Simulation summary

Formula; Case; Method; Total magnetic moment per atom [μB/atom]; experiment
Heusler FeCo2Ge; ε = +1.6% along [111], all other strain components zero; HSE06; 1.50; unstrained FeCo2Ge (Fm-3m): net moment = 1.44 μB/atom